With PBE+U, we obtain for monoclinic Ag₂FeNiO₄ (No. 15) a mean atomic volume of 11.5 Å3/atom.
With PBE+D3(BJ), we obtain for trigonal W₂SSe₃ (No. 156) a mean atomic volume of 19.2 Å3/atom.
With PET-OMat-S (machine-learned potential), we obtain for trigonal Ru₂CoNi (No. 156) a mean atomic volume of 12.5 Å3/atom.
With PBE, we obtain for orthorhombic Rb₂PdTe₂ (No. 71) (biaxially strained by -1.5% in the (001) plane) a mean atomic volume of 36.3 Å3/atom.
With EAM (force field), we obtain for cubic Zr₃Ag (No. 221) (biaxially strained by -0.5% in the (001) plane) a mean atomic volume of 21.9 Å3/atom. Experimentally, unstrained Zr3Ag (P4/mmm) has a volume of 20.78 Å³/atom (diffraction).
Calculations on rhombohedral HgMgTe₂ (No. 160) with PET-OMat-S+D3(BJ) (machine-learned potential) yield a mean atomic volume of 34.0 Å3/atom.
Calculations on monoclinic SiGe (No. 8) (-0.8% uniaxial deformation along [010]) with SevenNet-0 (machine-learned potential) yield a mean atomic volume of 21.8 Å3/atom.
With BKS (force field), we obtain for low quartz (SiO₂) a mean atomic volume of 12.7 Å3/atom. When it is measured, the volume is 13.03 Å³/atom (diffraction).
Calculations on cubic ErNi₄Ag (No. 216) (biaxially strained by -0.5% in the (001) plane) with PET-OMat-S (machine-learned potential) yield a mean atomic volume of 13.9 Å3/atom.
Calculations on tetragonal Ru₇Co (No. 123) (-0.8% uniaxial deformation along [001]) with SevenNet-l3i5 (machine-learned potential) yield a mean atomic volume of 13.6 Å3/atom.
Calculations on Ru2CoPdSi8 (R3m) (at 3 GPa) with PET-OMat-S (machine-learned potential) yield a mean atomic volume of 14.6 Å3/atom.
With r2SCAN, we obtain for Ni2GeO4F2 (Pnma) a mean atomic volume of 10.3 Å3/atom.
Calculations on Sr2AgO4 (I4/mmm) (+1% uniaxial strain along [100]) with PET-OMat-S (machine-learned potential) yield a mean atomic volume of 15.0 Å3/atom.
With r²SCAN+rVV10, we obtain for cubic perovskite BaTiO₃ a mean atomic volume of 12.6 Å3/atom. Measurements on it find a volume of 12.86 Å³/atom (diffraction).
With PET-OMAD-S (machine-learned potential), we obtain for η2-AlCu (No. 12) a mean atomic volume of 13.6 Å3/atom. Experimentally, it has a volume of 14.03 Å³/atom (diffraction).
With EAM (force field), we obtain for L12 Ni₃Fe a mean atomic volume of 10.4 Å3/atom. Measurements on Ni3Fe (Pm-3m) find a volume of 11.14 Å³/atom (diffraction).
Calculations on hexagonal TaNbWC₃ (No. 189) with PET-OMat-S (machine-learned potential) yield a mean atomic volume of 11.9 Å3/atom.
Calculations on orthorhombic FeRhC (No. 62) with PBE yield a mean atomic volume of 10.1 Å3/atom.
With LDA, we obtain for cubic PbZrO3 (Pm-3m) a mean atomic volume of 13.9 Å3/atom. As measured, PbZrO3 (Pbam) has a volume of 14.25 Å³/atom (300 K, diffraction).
Calculations on orthorhombic CaI₂ (No. 58) with LDA yield a mean atomic volume of 37.5 Å3/atom.
Calculations on monoclinic SrSeS (No. 9) with r2SCAN yield a mean atomic volume of 27.6 Å3/atom.
Calculations on hexagonal AgTiAl₂ (No. 187) with EAM (force field) (remark: doubtful: it relaxed to a cell whose proportions differ from the given one's by over 8%) yield a mean atomic volume of 17.4 Å3/atom.
Calculations on orthorhombic AlBP₂ (No. 38) with PBE+D3(BJ) yield a mean atomic volume of 18.7 Å3/atom.
With PBEsol, we obtain for In5Al2P5Sb2 (R3m) a mean atomic volume of 26.4 Å3/atom.
Calculations on orthorhombic Pb₂HfTiO₆ (No. 25) (biaxially strained by -1% in the (001) plane) with SevenNet-l3i5 (machine-learned potential) yield a mean atomic volume of 14.0 Å3/atom.
Calculations on GeSi2O6 (C222) (-1% biaxial strain in the (001) plane) with PET-OMat-S (machine-learned potential) yield a mean atomic volume of 14.8 Å3/atom.
With LDA, we obtain for PbGe (F-43m) a mean atomic volume of 29.3 Å3/atom.
With PBEsol+D3(BJ), we obtain for NaMgHBr2 (Pmmm) a mean atomic volume of 20.2 Å3/atom.
Calculations on zinc-blende SiC with rSCAN yield a mean atomic volume of 10.3 Å3/atom. When it is measured, the volume is 10.35 Å³/atom (diffraction).
Calculations on tetragonal ZrTiO₄ (No. 119) with LDA yield a mean atomic volume of 12.4 Å3/atom.
With PET-MAD-S 1.6 (machine-learned potential), we obtain for orthorhombic AsGaAlP₃ (No. 44) a mean atomic volume of 21.9 Å3/atom.
With PET-OMAD-S+D3(BJ) (machine-learned potential), we obtain for γ-Mg₂SiO₄ (+1% uniaxial deformation along [001]) a mean atomic volume of 9.3 Å3/atom. Measurements on unstrained Mg2SiO4 (Fd-3m) find a volume of 9.36 Å³/atom (diffraction).